| Crystal | Symmetry | System | Functional | Remark | Calculated band gap [eV] | experiment |
|---|---|---|---|---|---|---|
| AlAsO4 | C2221 | -3% biaxial strain in the (001) plane | r²SCAN | - | 4.9 | - |
| Cr4CoNiB4 | Pmmm, #47 | biaxially strained by +2% in the (100) plane | r²SCAN | - | 0.0 | - |
| Hg3Zn4Te7 | R3m, #160 | R3m chemical order, 43% hetero-pairs | GW (G0W0@r2SCAN) | - | 1.0 | - |
| Ba3EuTi4O10 | I4/mmm, #139 | - | HSE06 | - | 0.0 | - |
| Sb2InSn | P4/mmm, #123 | biaxially strained by -1% in the (001) plane | PBEsol | - | 0.0 | - |
| Li2HgSiSSe3 | Cm, #8 | - | r2SCANh | - | 2.2 | - |
| tetragonal HfO2 | - | +1.6% strain along [110], no Poisson relaxation | HSE06 | - | 6.2 | unstrained HfO2 (phase not stated): band gap = 5.8 eV |
| KSc2NbO6 | R3, #146 | - | DD-PBE0 | - | 5.5 | - |
| Ti2CoNiSi2 | R3m, #160 | biaxially strained by +1% in the (0001) plane | PBEsol+DMFT | - | 0.0 | - |
| Ti2MoSi2 | P4/mbm | - | PBEsol | - | 0.0 | - |
| Cu2C3S3 | P-1, #2 | - | SOGGA | - | 0.0 | - |
| BaPbTi2O6 | Amm2, #38 | under an applied pressure of 10 GPa | HSE06 | - | 3.1 | - |
| orpiment (As2S3) | P21/c, #14 | -1.2% uniaxial strain parallel to [001] | revM11 | - | 7.7 | unstrained As2S3 (monoclinic, P21/c): band gap = 2.5 eV |
| Hf2S2SeTe | Pm, #6 | Pm chemical order, 60% hetero-pairs | B1WC | doubtful: a label or description may not fit the structure that was computed | 0.7 | - |
| SbAlCl6 | C2/m, #12 | biaxially strained by -1% in the (010) plane | r2SCAN50 | - | 7.1 | - |
| CuAlTe2 | Pmm2, #25 | - | PBEsol | - | 0.7 | CuAlTe2 (I-42d): band gap = 2.06 eV |